Calculated properties

In the lab, unstrained CdSe (P63mc) shows a band gap of 1.73 eV (bulk). We ran HSEsol on wurtzite CdSe in P63mc (-2% biaxial strain in the (10-10) plane) and found that its calculated E_g is 1.48 eV.
We ran rMS-RPBEl on titanium diselenide in Pbcn, No. 60 (biaxial ε_∥ = -1.6%, (001) plane) (remark: doubtful) and found that its density of states within about 0.4 eV of the Fermi energy is 0.390 states/eV per atom.
We ran PET-OMat-S (machine-learned potential) on Ta2NbHfN4 in Pmm2 and found that its volume per atom is 11.2 Å³/atom.
We ran DD-RSH-CAM on LiBrF6 in R-3m and found that its calculated smallest direct gap is 7.845 eV.
When Cu3Zn2Al in Cmmm, No. 65 (constrained to the Au3Zn2Al lattice) is calculated with HSE06, the calculated E_g is 0.00 eV.
We ran HSE12s on Ga4AlN4As in R3m and found that its density of states within about 0.2 eV of the Fermi energy is 0.092 states/eV per atom.
When Au3TaSe2Te2 in Cmm2 is calculated with r2SCAN, the mass per unit volume is 8.344 g cm⁻³, the mean nearest-neighbor separation is 2.581 Å, the unit-cell edge length a is 8.554 Å, the b lattice parameter is 8.937 Å, the c-axis length is 6.170 Å and the average nearest-neighbor distance at the 6-coordinate Au site is 2.804 Å.
We ran WC on Cr2W in Fmmm, No. 69 and found that its density of states within about 0.4 eV of the Fermi energy is 0.735 states/eV per atom.
We ran mBEEF on Sr2OPo in P4/nmm, No. 129 and found that its m_e* is 0.36 m₀.
We ran HSE12 on Al3Ga2PAs4 in Imm2, No. 44 (under 2 GPa pressure) (remark: without LO-TO splitting) and found that its top zone-centre optical mode is 444 cm⁻¹.
When Co4CuAgAl2 in Cmmm, No. 65 is calculated with EAM (force field), the compression modulus is 115 GPa.
We ran r²SCAN+D3(BJ) on Na2CdCl4 in Cmmm, No. 65 and found that its low-frequency dielectric constant is 5.2.
When Hg2ZnSeTe2 in I-4m2, No. 119 is calculated with PBEsol+D3, the lowest optical-branch frequency at the BZ center (negative for an imaginary mode) is 17.94 cm⁻¹.
We ran r2SCAN on MgZn4O5 in C2/m (remark: doubtful) and found that its direction-averaged hole mass m_h (harmonic mean) is 0.892 m₀.
When Ga4AlAs3N2 in C2 is calculated with GLLB-SC, the calculated E_g is 0.94 eV.
As measured, unstrained VRu (CsCl type, Pm-3m) has a band gap of 0 eV (a metal, no gap). We ran LAK on B2 VRu in Pm-3m (+4.5% uniaxial strain along [111], other dimensions held) and found that its calculated E_g is 0.00 eV.
When K6OTe2 in Fm-3m, No. 225 is calculated with r²SCAN+D3(BJ)-ATM, the volume per atom is 32.7 Å³/atom.
We ran PBEsol on Na2HgSiSeTe3 in Cm, No. 8 and found that its mass per unit volume is 5.105 g cm⁻³, its mean nearest-neighbor separation is 2.601 Å, its unit-cell edge length a is 8.246 Å, its b lattice parameter is 8.619 Å, its c-axis length is 7.168 Å and its cell angle beta (conventional cell) is 109.9 °.
When MgCu4P2 in P42/mnm, No. 136 (-2.4% biaxial strain parallel to (001), zero out-of-plane strain) is calculated with PBEsol, the density of states within about 0.4 eV of the Fermi energy is 0.161 states/eV per atom, the strain energy is 13.95 meV/atom and the mean in-plane normal stress in the tension-positive convention is -7.411 GPa.
We ran HSE06 on Ti4RuCu in P4/mmm, No. 123 (constrained to the Ti4RuAg lattice) and found that its calculated E_g is 0.00 eV.
We ran r2SCAN on Sr2OBr2 in Ibam, No. 72 and found that its low-frequency dielectric constant is 9.7.
We ran r²SCAN+SOC on TiZr4 in I4/m and found that its volume per atom is 22.1 Å³/atom.
When Tl2LiYI6 in Fm-3m, No. 225 is calculated with r2SCAN, the ΔE_f is -1.31 eV/atom.
We ran r2SCAN on CdY2SiO6 in R-3, No. 148 (constrained to the CdLa2SiO6 lattice) and found that its calculated E_g is 3.72 eV.
Experiment gives AlAsO4 (P3121) a volume of 13.61 Å³/atom (173 K, diffraction). When AlAsO4 in I-4 is calculated with r²SCAN+D4, the volume per atom is 15.8 Å³/atom.
We ran LC-ωPBE+SOC on MgGeP2 in I-42d (+2.25% shear strain between [100] and [001]) and found that its lowest optical-branch frequency at the BZ center (negative for an imaginary mode) is 126.8 cm⁻¹.
When ScGaN2 in P2/m (-1.2% biaxial strain in the (100) plane) is calculated with HSE06, the lowest optical-branch frequency at the BZ center (negative for an imaginary mode) is 108.5 cm⁻¹.
As measured, Cs2ZrCl6 (Fm-3m) has an optical gap of 4.77 eV (nanostructure, UV-visible absorption onset). We ran HSE12+SOC on cesium zirconium chloride in P-3m1, No. 164 (under uniaxial strain of +0.5% in the [1-100] direction) and found that its calculated E_g is 5.48 eV.
We ran PBEsol on Na4AuIBrCl in P2/m (-1.6% uniaxial strain along [001]) and found that its low-frequency dielectric constant is 7.6.
When ZnAl2SnO6 in P-3m1, No. 164 (+2.4% biaxial strain parallel to (0001), zero out-of-plane strain) is calculated with vdW-DF2, the calculated E_g is 0.00 eV.
When MgAs2O6 in P-31m (-0.8% uniaxial strain along [11-20]) is calculated with PBEsol, the volume per atom is 10.0 Å³/atom.
We ran DD-r²SCANH on Cs2OsO2F4 in C2/m, No. 12 (under uniaxial strain of +1.2% in the [001] direction) and found that its calculated smallest direct gap is 5.643 eV.